Al₂Si₂O₇ (1 1 -1) (space group C2/c, No. 15) | r2SCAN meta-GGA | surface formation energy: 1.12 J m-2
BPS₄ (space group I222, No. 23) | r2SCAN+rVV10 | calculated energy gap: 2.24 eV [experimental value: BPS4 (alloy, Ibam): band gap = 3.3 eV (UV-vis-NIR spectroscopy)]